β-BeO (-2% uniaxial strain along [100]) was studied in Tersoff (force field) (remark: doubtful: the cell isn't fully relaxed), where its cell volume per atom equals 7.9 Å³/atom. As measured, unstrained BeO (P42/mnm) has a volume of 6.97 Å³/atom (diffraction).
Within PET-OMat-S (machine-learned potential), CrIr2Mo in P2/m is found to have a cell volume per atom of 14.1 Å³/atom.
TiO2 in R3m was studied in rev-vdW-DF2, where its cell volume per atom equals 11.5 Å³/atom. In the lab, TiO2 (P42/mnm) shows a volume of 10.39 Å³/atom (300 K, diffraction).
NiO4V in C2/m (+3% uniaxial strain along [010], other dimensions held) was studied in DFT-PBEsol, where its N(E) within ~0.4 eV of E_F equals 0.382 states/eV per atom, its near-E_F spin polarization equals 17.33 % and its largest local magnetic moment (spin contribution) equals 0.229 Bohr magnetons.